Computed values

Formula, Space group, System, Method, Result, measured
Sr2PdPtGe6, #38, -, r²SCAN, ΔEf -0.61 eV/atom, -
PdCu2Sn4, #166, -, BEEF-vdW, DOS near EF (about ±0.2 eV) 0.403 states/eV per atom, -
InWN3, R3c, -, SevenNet-0 (machine-learned potential), ΔEf -0.18 eV/atom, -
wurtzite ZnTe, P63mc, -, PBEsol, "lowest ω_opt(Γ) (< 0 if imaginary) 42.28 cm-1; κl,avg (300 K) 18.29 W/m·K; phonon thermal conductivity κph in the plane normal to c at 300 K 18.18 W/m·K; c-axis lattice thermal conductivity at 300 K 18.50 W/m·K; directionally averaged lattice thermal conductivity at 300 K without isotope scattering 18.97 W/m·K", "ZnTe (F-43m): thermal conductivity 18 W/(m K) (300 K), thermal conductivity 0.18 W/(cm K) (300 K, lattice part)"
ordered AlP0.2Sb0.8, #82, "(001) biaxial strain, ε = +2.4%", r²SCAN, mean atomic volume 28.1 Å^3/atom, -
Zr3Cu2AuAl3, #189, -, HSE06, ΔEf -0.52 eV/atom, -
ordered In0.5Al0.25Ga0.25P0.5Sb0.5, #8, "(010) biaxial strain, ε = -1.6%", PBEsol, lowest ω_opt(Γ) (< 0 if imaginary) 36.54 cm-1, -
zinc-blende Si0.5Ge0.5, -, "(110) biaxial strain, ε = +1%", PBEsol, mean atomic volume 21.6 Å^3/atom, -